Computed values

Li2MnFeO4 (P2) | GGA-PBEsol (remark: doubtful: it includes the strain energy of another functional's geometry) | formation energy -1.90 eV per atom
SnInAg6 (P4/mmm, tetragonal) | MACE-MPA-0 (machine-learned potential) | formation energy -0.03 eV per atom
Hf2S3Se (P3m1, trigonal) | PBE+D3(BJ) | formation energy -1.60 eV per atom
Ni4PtCo5 (P3m1, trigonal) | r²SCAN+rVV10 (remark: doubtful: it includes the strain energy of another functional's geometry) | formation energy 0.03 eV per atom
Nb2SrBaO6 (P4/mmm, tetragonal) | SevenNet-0 (machine-learned potential) | formation energy -2.80 eV per atom
zinc-blende AlP | r²SCAN | formation energy -0.75 eV per atom [expt.: formation enthalpy = -164.5 kJ/mol (298 K, relative to white phosphorus)]
B33 ZrCu | AM05 | formation energy -0.10 eV per atom
Sn2TiS6, 2D form | LDA | formation energy -0.75 eV per atom
TaSnSe2S2, sheet | r²SCAN | formation energy -0.55 eV per atom
B2S2Te (I41md) | PET-MAD-S 1.6 (machine-learned potential) | formation energy -0.25 eV per atom
GeSnSSe (R3m, rhombohedral) | GGA-PBE | formation energy -0.32 eV per atom
SnGa (Pm-3m, cubic) | SevenNet-0 (machine-learned potential) | formation energy 0.04 eV per atom
C11b AlCr2 (I4/mmm, tetragonal) | LAK (remark: doubtful: it includes the strain energy of another functional's geometry) | formation energy 0.23 eV per atom [expt.: formation enthalpy = -0.113 eV/atom (C11)]
Fe2CoNi (Pmm2) | GGA-PBE (remark: doubtful: it includes the strain energy of another functional's geometry) | formation energy 0.01 eV per atom
altaite (PbTe) | LDA | formation energy -0.37 eV per atom [expt.: formation enthalpy = -70.6 kJ/mol (at 298 K)]
BiCoAg2 (Fm-3m, cubic) | GGA-PBE | formation energy 0.54 eV per atom
In3AsSb2 (Imm2, orthorhombic) | GGA-PBEsol | formation energy -0.10 eV per atom
InAu2Yb (Fm-3m, cubic) | SevenNet-l3i5 (machine-learned potential) | formation energy -0.70 eV per atom
MoW2C2Si (Amm2, orthorhombic) | PET-MAD-S 1.6 (machine-learned potential) | formation energy -0.05 eV per atom
V2Cs2OF10 (P2/c, monoclinic) | PBE+U | formation energy -2.99 eV per atom
Cr4CdCoO8 (F-43m, cubic) | GGA-PBEsol (remark: not the ground state) | formation energy -1.67 eV per atom
InCuPtSn (F-43m) | SevenNet-l3i5 (machine-learned potential) | formation energy 0.03 eV per atom
TaSi5C6 (P3m1, trigonal) | r²SCAN (remark: doubtful: it includes the strain energy of another functional's geometry) | formation energy -0.22 eV per atom
Ga3Sb2P5 (R3m, rhombohedral) | r²SCAN+rVV10 (remark: doubtful: it includes the strain energy of another functional's geometry) | formation energy -0.17 eV per atom